Simulation summary

We ran r2SCAN meta-GGA on LaIr3Ge2 [P6/mmm, #191] and found that its average volume per atom is 17.7 Å3/atom. We ran r²SCAN+U+rVV10 on CuAs2O6 [C2/m, #12] and found that its average volume per atom is 9.8 Å3/atom. When YVO3 [Pnma] is calculated with r²SCAN+rVV10, the average volume per atom is 11.1 Å3/atom. Experimentally, it has a volume of 11.14 Å³/atom (diffraction). When Nb3SeS3 [P6_3/m, #176] is calculated with r2SCAN meta-GGA, the average volume per atom is 20.6 Å3/atom.